{"formula": "4H-silicon carbide", "case": "relaxed from P63mc polymorph 1", "experiment": "SiC (cubic, F-43m): smallest direct gap = 6.0 eV (300 K)", "xc": "HSE06@PBE", "computed minimum direct band gap [eV]": 4.400}
{"formula": "germanium nitride (Ge3N4)", "sg": "I-43d", "xc": "HSE06@PBE", "computed minimum direct band gap [eV]": 3.209}
{"formula": "ZrGe2Si3N8", "sg": "C2", "xc": "PBE0@PBE", "computed minimum direct band gap [eV]": 4.048}
{"formula": "beta-MoSi2", "sg": "P6222", "xc": "HSEsol", "computed minimum direct band gap [eV]": 1.090}
{"formula": "Al2AsSb", "sg": "P3m1", "case": "biaxially strained by -3% in the (0001) plane", "xc": "HSE06@PBE", "computed minimum direct band gap [eV]": 1.192}
{"formula": "In4P3As", "sg": "Pmm2", "xc": "GW (G0W0 from PBE)", "computed minimum direct band gap [eV]": 1.001}
{"formula": "PbHgSSe", "sg": "P3m1", "case": "at a pressure of 2 GPa", "xc": "HSE06", "computed minimum direct band gap [eV]": 1.001}
{"formula": "CaZnCl4", "case": "sheet, on the lattice of CaCdCl4", "xc": "PBE", "computed minimum direct band gap [eV]": 3.986}
{"formula": "CsSnCl2Br perovskite", "sg": "P4/mmm", "case": "biaxially strained by +3% in the (001) plane", "experiment": "unstrained CsSnCl2Br (alloy, Pm-3m): band gap = 2.42 eV (diffuse reflectance)", "xc": "HSE06@PBE", "computed minimum direct band gap [eV]": 1.451}
{"formula": "NaCl-type lithium iodide", "experiment": "band gap = 6.1 eV (rock salt, mostly low-temperature values)", "xc": "GW (G0W0 from PBE)", "computed minimum direct band gap [eV]": 6.299}
{"formula": "Pb2HfTiO6", "sg": "Fm-3m", "xc": "PW91", "computed minimum direct band gap [eV]": 2.584}
{"formula": "LiNbO3", "sg": "Pnma", "experiment": "LiNbO3 (R3c): smallest direct gap = 4.12 eV (optical absorption)", "xc": "PBEsol", "computed minimum direct band gap [eV]": 2.604}
{"formula": "CdHg2Zn2Te5", "sg": "Imm2", "xc": "r2SCANh", "computed minimum direct band gap [eV]": 1.073}
{"formula": "HfSeTe", "case": "ultrathin sheet, ε_biax = +3.6% in plane", "xc": "optB88-vdW", "computed minimum direct band gap [eV]": 0.258}
{"formula": "CsBiF4", "sg": "R-3m", "case": "[0001]–[1-100] shear strain: +1.5%", "xc": "r2SCAN", "computed minimum direct band gap [eV]": 5.157}
{"formula": "cubic lead titanate", "xc": "LDA", "computed minimum direct band gap [eV]": 1.468}
{"formula": "CdVBiO6", "sg": "P-1", "xc": "r2SCAN", "computed minimum direct band gap [eV]": 1.163}
{"formula": "SrPbAsI", "sg": "Pmm2", "xc": "PBE+D3", "remark": "doubtful: the gap is so narrow that the bands may be crossed or inverted", "computed minimum direct band gap [eV]": 1.105}
{"formula": "lanthanum tantalate (LaTaO4)", "sg": "I-4m2", "xc": "HSE06@PBE", "computed minimum direct band gap [eV]": 4.832}
{"formula": "TiWO5", "sg": "I4mm", "case": "at 16 GPa", "xc": "LDA", "computed minimum direct band gap [eV]": 0.941}
{"formula": "tin dioxide (SnO2)", "sg": "P3221", "experiment": "SnO2 (rutile, P42/mnm): band gap = 3.7 eV (0 K)", "xc": "PBE0", "computed minimum direct band gap [eV]": 4.136}
{"formula": "AgO4I", "sg": "I-42m", "case": "+2% (001) biaxial strain, out-of-plane dimension fixed", "xc": "vdW-DF", "computed minimum direct band gap [eV]": 0.909}
{"formula": "GaAlPSb", "sg": "Pmm2", "xc": "HSE06", "remark": "doubtful: the step to a band edge, which was taken from another method's bands, may not hold here", "computed minimum direct band gap [eV]": 1.029}
{"formula": "tin(IV) fluoride (SnF4)", "sg": "P2/c", "xc": "PBE0", "computed minimum direct band gap [eV]": 6.332}
{"formula": "BaCaTi2O6", "sg": "Fm-3m", "case": "on the lattice of BaSrTi2O6", "xc": "B3LYP", "computed minimum direct band gap [eV]": 3.621}
{"formula": "TaSbO5", "sg": "Cmcm", "xc": "PBE", "computed minimum direct band gap [eV]": 2.203}
{"formula": "RbAgS", "sg": "P4/nmm", "case": "in the RbNaS lattice", "xc": "HSE06+D3(BJ)", "computed minimum direct band gap [eV]": 1.695}
{"formula": "LiBaAs", "sg": "P-6m2", "case": "biaxially strained by +2.4% in the (0001) plane", "xc": "HSE06", "computed minimum direct band gap [eV]": 1.205}
{"formula": "Cd2HgZn3S6", "sg": "P3m1", "case": "in the Cd2HgZn3Se6 lattice", "xc": "PBEsol", "computed minimum direct band gap [eV]": 0.483}
{"formula": "barium aluminum tantalate (Ba2AlTaO6)", "sg": "P4/mmm", "case": "[100]–[001] shear strain: +1.8%", "xc": "PBE", "computed minimum direct band gap [eV]": 1.362}
{"formula": "Ag4SSe", "sg": "Amm2", "xc": "HSE03", "computed minimum direct band gap [eV]": 1.259}
{"formula": "wurtzite GaN", "sg": "P63mc", "case": "+2% biaxial strain in the (0001) plane, other dimensions held", "experiment": "unstrained GaN (hexagonal, P63mc): band gap = 3.4 eV", "xc": "AM05", "computed minimum direct band gap [eV]": 1.633}